With r2SCAN, we obtain for Er1 Ni1 Sc1 (space group Pm, no. 6) an incompressibility of 73 GPa.

With r2SCAN, we obtain for Cu1 K1 Li1 O4 P1 (space group P32, no. 145) a net magnetic moment μ of 0.00 Bohr magnetons per atom.

Calculations on a (201)-oriented surface of Cs2 Ge1 Mg1 Se4 (space group P42/nnm, no. 134) with r²SCAN+rVV10 (remark: about 0.3 eV more on a face of like energy) yield a semilocal ionisation potential IP = E_vac − EV of 4.49 eV and a depth of the conduction band minimum below the vacuum level in semilocal DFT of 3.42 eV.

With HSE06, we obtain for O1 S3 Si1 (space group P31, no. 144) a computed band gap of 3.64 eV.

Calculations on ScCoNi (space group Imma) with r2SCAN yield a maximum local magnetic moment of 1.44 μB, a magnetic polarization J of 0.31 T, an absolute spin polarisation at the Fermi level of 44 % and a lowest energy among non-FM spin configurations, referenced to FM of 15.6 meV per magnetic atom.

Calculations on As5 Si5 Ti4 W1 (space group P4/n, no. 85) with r2SCAN yield a volume per atom of 15.5 Å³/atom.

Calculations on a (13-3)-oriented surface of mercury(II) metavanadate (HgV2O6) (space group P-1, no. 2) with r²SCAN+rVV10 yield an IP of 8.70 eV.

With r2SCAN, we obtain for a (104)-oriented surface of As2 Pd2 Sr1 (space group I4/mmm, no. 139) a surface formation energy of 0.70 J/m2.

With OFR2, we obtain for Hf2 Ir3 Ru1 Ti2 (space group Amm2, no. 38) a volumetric mass density of 14.61 g/cm3 and a Fermi-level density of states of 0.44 per eV per atom.

Calculations on Ir2 Ni37 O40 (space group P-1, no. 2) with r²SCAN+U yield a ΔHf of -1.16 eV atom⁻¹.

With r²SCAN+rVV10, we obtain for Cr1 Mo2 Nb2 O14 (space group Cm, no. 8) a net magnetic moment μ of 0.00 Bohr magnetons per atom.

With r²SCAN+rVV10, we obtain for Ag1 Ba2 O3 (space group Immm, no. 71) a volumetric mass density of 6.66 g/cm3, a ΔE vs. competing phases of -47 meV/atom, a cohesion energy of 4.80 eV atom⁻¹ and a Fermi-level density of states of 0.10 per eV per atom.

With HSE06, we obtain for Mg1 N2 W1 (space group P-6m2, no. 187) a computed band gap of 1.21 eV.

With r²SCAN+rVV10, we obtain for Ba5 F12 Tl2 (space group R-3m, no. 166) a shear modulus G of 16 GPa and a modulus of elasticity of 42 GPa.

Calculations on a (112)-oriented surface of Nd1 Ni2 Si2 (space group I4/mmm, no. 139) (no spin) with r2SCAN yield a surface formation energy of 1.66 J/m2.

Calculations on zinc oxide (ZnO) (space group I4/m, no. 87) with HSE06 yield a volume per atom of 14.2 Å³/atom. Experiment gives ZnO (P63mc) a volume of 11.90 Å³/atom (293 K, diffraction).

Calculations on InGa(PO4)2 (space group C2/m) with r2SCAN yield a ΔHf of -2.27 eV atom⁻¹.

Calculations on Al1 Ba1 O6 Pr1 Ti1 (space group P4mm, no. 99) with r2SCAN yield a shear modulus G of 122 GPa and a modulus of elasticity of 303 GPa.

With r²SCAN+rVV10, we obtain for silver metagermanate (Ag2GeO3) (space group Cmc21, no. 36) a computed band gap of 0.20 eV. Experimentally, Ag2GeO3 (phase not stated) has a band gap of 1.8 eV.

With r²SCAN+rVV10, we obtain for Cs1 Na1 O1 (space group R-3m, no. 166) a volumetric mass density of 4.24 g/cm3, a ΔE vs. competing phases of 15 meV/atom and a cohesion energy of 2.86 eV atom⁻¹.

With r2SCAN, we obtain for a (001)-oriented surface of Bi2 Hf2 Na1 Ta4 (space group I4/mmm, no. 139) (remark: on (001), next to Hf and Ta) a r2SCAN dissociative adsorption energy of H2 (adjacent fragments) of 0.06 eV.

Calculations on Nb1 P4 Si2 (space group P63/mmc, no. 194) with r2SCAN yield a ΔHf of -0.39 eV atom⁻¹.

Calculations on the (01-12) surface of Sc5Hf2Ta3Os10 (space group R-3m) with r2SCAN yield a surface formation energy of 3.07 J/m2.

With r2SCAN, we obtain for As1 Cd1 Rb1 (space group P4/nmm, no. 129) an electronic part of the relative permittivity at the r²SCAN level of 8.52.

With PBEsol, with faces that a learned potential relaxed and DFT didn't, we obtain for VO(OH) (space group I4/m) a 5 nm particle formation energy from slabs optimized with a machine learning potential rather than DFT of -1.734 eV atom⁻¹.

Calculations on As1 B3 Na1 (space group P-3m1, no. 164) with r2SCAN yield a volume per atom of 14.1 Å³/atom.

Calculations on Ba4 Mg1 O8 Te1 (space group Cmmm, no. 65) with G0W0@r²SCAN yield a computed QP gap at the G0W0 level of 4.57 eV.

With r2SCAN, we obtain for RhBi4 (space group Im-3m) a volumetric mass density of 10.50 g/cm3, a ΔE vs. competing phases of 318 meV/atom, a cohesion energy of 2.74 eV atom⁻¹ and a Fermi-level density of states of 0.69 per eV per atom. As measured, RhBi4 (α, Ia-3d) has a density of 11 g/cm³ (X-ray).

Calculations on Be2PoTe (space group P-4m2) with r2SCAN yield a ΔHf of -0.29 eV atom⁻¹.

With r2SCAN, we obtain for a (100)-oriented surface of arsenopyrite-type RuAsS (remark: on (100), next to Ru and S) a dissociative adsorption barrier of gas-phase H2 (r2SCAN) of 0.6 eV, a transition-state energy ETS for dissociative adsorption of H2 (r²SCAN) of 0.60 eV and a r2SCAN dissociative adsorption energy of H2 (adjacent fragments) of -0.04 eV.

With G0W0@r²SCAN (with r²SCAN's spin-orbit coupling added), we obtain for hexagonal GaTe (space group P63/mmc) a computed minimum direct band gap (G0W0+SOC) of 1.65 eV and a computed G0W0+SOC direct–fundamental gap difference of 0.59 eV.

With HSE06, we obtain for Ge15 Si2 (space group F-43m, no. 216) a ΔHf of 0.04 eV atom⁻¹.